According to r2SCAN+rVV10, C6H12P6O2N8Cl6 in P-1 has a formation energy per atom of -0.5 eV/atom. At the r2SCAN+U level, Co1 O12 Rb2 Te3 in P4332 shows a formation energy per atom of -1.3 eV/atom. At the r2SCAN level, Be2 C5 Ti4 in P-3m1 shows a formation energy per atom of -0.8 eV/atom. At the r2SCAN level, Bi1 V1 W4 in P4/nmm shows a formation energy per atom of 0.0 eV/atom. At the optB86b-vdW level, I7 Sc6 Ta1 Te7 in R32 shows a formation energy per atom of -1.0 eV/atom. At the r2SCAN+rVV10 level, O25 Re2 Si4 V4 in P-1 shows a formation energy per atom of -2.4 eV/atom. At the r2SCAN level, BaLaPd2 in Pmn21 shows a formation energy per atom of -0.7 eV/atom. According to r2SCAN+rVV10, Ba1 Mg4 N4 Sr1 in P-3m1 has a formation energy per atom of -0.9 eV/atom. At the r2SCAN level, Rh2 Si2 Sm1 in I4/mmm shows a formation energy per atom of -1.2 eV/atom. At the r2SCAN level, Au4 In2 K1 in I4/mmm shows a formation energy per atom of -0.3 eV/atom. At the r2SCAN level, Bi1 Cs3 S4 in Pnma shows a formation energy per atom of -1.0 eV/atom. According to r2SCAN, Pd2GaSn3 in R3m has a formation energy per atom of -0.4 eV/atom. According to r2SCAN, Al1 Hg1 Pd2 in P4/mmm has a formation energy per atom of -0.6 eV/atom. Experimentally, TeO3 (R-3c) has a formation enthalpy of -348 kJ/mol (298 K). According to r2SCAN+rVV10, tellurium trioxide (TeO3) in Fd-3m has a formation energy per atom of -1.0 eV/atom. Experiment gives Ca1 O5 Si2 (P-1) a formation enthalpy of -2483 kJ/mol, or -3.217 eV per atom (by high-temperature oxide melt calorimetry). At the r2SCAN+rVV10 level, Ca1 O5 Si2 in Pnma shows a formation energy per atom of -3.2 eV/atom. At the r2SCAN+rVV10 level, Ta4Fe3CoSi4 in Pm shows a formation energy per atom of -0.6 eV/atom.